Sc3GeC (Pm-3m) | r2SCAN | bare conduction-electron plasma energy Ep 3.11 eV | lowest plasmon frequency 0.64 eV | onset of interband transitions 0.79 eV | transparency bandwidth above the plasmon resonance 0.14 eV | solar absorptance of an opaque sample 55 % | T_vis of a 10 nm film 29 %
tungsten molybdenum telluride WMoTe₄ (Cm, No. 8) | r2SCAN+rVV10 | bulk modulus 40 GPa
scandium zinc nitride Sc₃ZnN (Cmmm, No. 65) | r2SCAN | interband imaginary permittivity ε″ at 3 eV 9.0 | interband imaginary permittivity ε″ at 5 eV 9.8
Tl₃AsBr₆ (P2₁/c, No. 14) | r2SCAN+rVV10 | zz component of the As electric-field-gradient tensor in its principal axis system -0.69 ×10²¹ V/m² | arsenic electric field gradient (EFG) asymmetry parameter 0.48 | modulus of the arsenic nuclear quadrupole coupling e²Qq/h 5.16 MHz | highest zero-field quadrupole resonance frequency of the As nuclei 2.67 MHz
HgVTeO₆ (C2/c, No. 15) | r2SCAN | number of 5d electrons per mercury atom in filled states 9.8 | mercury 5d band centre (filled states only, valence band top at zero) -6.00 eV | number of 3d electrons per vanadium atom in filled states 2.9 | vanadium 3d band centre (filled states only, valence band top at zero) -3.45 eV | number of 5s electrons per tellurium atom in filled states 0.7 | tellurium 5s band centre (filled states only, valence band top at zero) -10.69 eV
Sc-Mg-In compound Sc₄Mg₃In₂ (P-3m1, No. 164) | r2SCAN | average Bader charge of Sc 0.99 e | average Bader charge of In -2.85 e
Y-Sc-Pt compound YSc₂Pt (Immm, No. 71) | r2SCAN | V/N 23 Å^3/atom
Y-Ni-Ir compound Y₃Ni₂Ir₇ (R-3m, No. 166) | r2SCAN | real part ε1 of the complex permittivity for 633 nm light -7.3 | imaginary part of the relative permittivity at 633 nm 31
C₁₁H₁₀N₄O (Aea2, No. 41) | r2SCAN+rVV10 | DOS effective mass md* of the conduction band 4.4 m0 | effective conduction band density of states (300 K) 2.3e+20 cm⁻³ | E_CB2 − E_CB1 0.00 eV | effective mass of holes 3.3 m0 | valence band DOS mass 6.7 m0 | effective density of states for holes at T = 300 K 4.4e+20 cm⁻³
Sr(IO₃)₂·H₂O (C2/c, No. 15) | r2SCAN | average Bader volume of Sr 16.9 Å3 | average Bader volume of H 1.7 Å3 | average Bader volume of I 17.7 Å3 | average Bader volume of O 15.8 Å3
K₂PuO₂F₄ (C2/m, No. 12) | r2SCAN shifted to the HSE06 gap | n(589 nm) at 41° from c 1.52 | index of refraction for b-polarized light (589 nm) 1.56 | n (λ = 589 nm, E at 43° to a) 1.77
ZrCo4Si2 (P42/mnm) | r2SCAN | enthalpy of formation -0.5 eV/atom
Zr-Cr-Ru compound Zr₆CrRu₅ (Immm, No. 71) | r2SCAN | enthalpy of formation -0.6 eV/atom
FeAs2 (Pnnm) | r2SCAN | zz component of the Fe electric-field-gradient tensor in its principal axis system 10.2 ×10²¹ V/m² | iron electric field gradient (EFG) asymmetry parameter 0.86 | zz component of the As electric-field-gradient tensor in its principal axis system -18.9 ×10²¹ V/m² | arsenic electric field gradient (EFG) asymmetry parameter 0.53 | modulus of the arsenic nuclear quadrupole coupling e²Qq/h 142 MHz | highest zero-field quadrupole resonance frequency of the As nuclei 74.4 MHz; vs experimental value: NQR frequency 71.05 MHz (for As, for ⁷⁵As, at room temperature, by spin-echo nuclear quadrupole resonance, on a coarse powder)
RbRhAs (P4/nmm) | r2SCAN+rVV10 | zz component of the Rb electric-field-gradient tensor in its principal axis system -4.19 ×10²¹ V/m² | rubidium electric field gradient (EFG) asymmetry parameter 0.00 | modulus of the rubidium nuclear quadrupole coupling e²Qq/h 13.5 MHz | highest zero-field quadrupole resonance frequency of the Rb nuclei 6.76 MHz | zz component of the Rh electric-field-gradient tensor in its principal axis system 0.77 ×10²¹ V/m² | rhodium electric field gradient (EFG) asymmetry parameter 0.00
RbZnSbCl₆ (P312, No. 149) | r2SCAN+rVV10 | electron effective mass in the ab plane 1.3 m0 | me*[001] 4.7 m0
Pd-Pt-Cu compound PdPt₂Cu₅ (I4/mmm, No. 139) | r2SCAN | shortest Cu–Cu distance 2.56 Å | dNN(Pd–Cu) 2.56 Å | dNN(Pt–Cu) 2.56 Å
Mg-In-Sn compound Mg₂InSn₂ (Cmmm, No. 65) | r2SCAN | enthalpy of formation 0.0 eV/atom
dicesium pentasulfide (P2₁2₁2₁, No. 19) | r2SCAN+rVV10 | stiffness matrix element C11 24.6 GPa | stiffness matrix element C12 8.3 GPa | stiffness matrix element C13 9.4 GPa | stiffness matrix element C22 32.4 GPa | stiffness matrix element C23 7.5 GPa | stiffness matrix element C33 22.0 GPa
Li-Sc-Pd-Al compound LiScPdAl (F-43m, No. 216) | r2SCAN | number of 3d electrons per scandium atom in filled states 1.8 | barycentre of the filled part of the Sc 3d band referenced to the Fermi energy -1.76 eV | number of 4d electrons per palladium atom in filled states 9.3 | barycentre of the filled part of the Pd 4d band referenced to the Fermi energy -3.55 eV | number of 3p electrons per aluminum atom in filled states 2.8 | barycentre of the filled part of the Al 3p band referenced to the Fermi energy -1.96 eV
Ta-V-Cr compound Ta₂VCr₃ (R-3m, No. 166) | r2SCAN | enthalpy of formation 0.0 eV/atom
PbInBr₂Cl (Cmcm, No. 63) | r2SCAN+rVV10 | effective mass of electrons 0.46 m0
Ni-Cu-Zn compound NiCu₂Zn₂ (Cmmm, No. 65) | r2SCAN | zz component of the Ni electric-field-gradient tensor in its principal axis system 3.28 ×10²¹ V/m² | nickel electric field gradient (EFG) asymmetry parameter 0.25 | modulus of the nickel nuclear quadrupole coupling e²Qq/h 12.8 MHz | highest zero-field quadrupole resonance frequency of the Ni nuclei 6.48 MHz | zz component of the Cu electric-field-gradient tensor in its principal axis system -1.64 ×10²¹ V/m² | copper electric field gradient (EFG) asymmetry parameter 0.50
Zr₄SiC₂P (P-6m2, No. 187) | r2SCAN | interband imaginary permittivity ε″ at 3 eV 14 | interband imaginary permittivity ε″ at 5 eV 8.6
sodium gallium arsenide Na₃GaAs₂ (Ibam, No. 72) | r2SCAN + spin-orbit coupling | spin splitting of the valence band 0.00 meV | linear-in-k valence-band spin-splitting parameter 0.00 eV Å | conduction-electron spin splitting 0.00 meV | conduction band spin splitting parameter αc 0.00 eV Å
Sr-Mg-Al compound Sr₂Mg₅Al₅ (Pmmm, No. 47) | r2SCAN | bulk modulus 45 GPa
strontium bismuth arsenide SrBiAs (Cmcm, No. 63) | r2SCAN+rVV10 | density of states at the Fermi level with spin-orbit coupling 0.42 per eV per atom
cadmium aluminum neptunium oxide CdAlNpO₆ (P-31c, No. 163) | r2SCAN | zz component of the Cd electric-field-gradient tensor in its principal axis system -0.75 ×10²¹ V/m² | cadmium electric field gradient (EFG) asymmetry parameter 0.00 | zz component of the Al electric-field-gradient tensor in its principal axis system 0.107 ×10²¹ V/m² | aluminum electric field gradient (EFG) asymmetry parameter 0.00 | modulus of the aluminum nuclear quadrupole coupling e²Qq/h 0.378 MHz | highest zero-field quadrupole resonance frequency of the Al nuclei 0.113 MHz
thulium iron germanide TmFe₆Ge₆ (Immm, No. 71) | r2SCAN | enthalpy of formation -0.2 eV/atom
C₁₄H₁₀N₂Se (C2/c, No. 15) | r2SCAN+rVV10 shifted to the HSE06 gap | refractive index n (λ → ∞) 1.98 | optical permittivity ε_opt 3.92 | index of refraction at 589 nm 2.08 | birefringence Δn at long wavelengths 0.629 | optical birefringence at 589 nm 0.781 | Abbe's number 11
copper chromium zirconium sulfide CuCrZrS₄ (P2/m, No. 10) | HSE06 | theoretical Eg (direct) 0.90 eV
ZrTi₂Ni₃PdAs₄ (Pm, No. 6) | r2SCAN | (ρλ)_max (worst transport axis) 114 ×10⁻¹⁶ Ω m²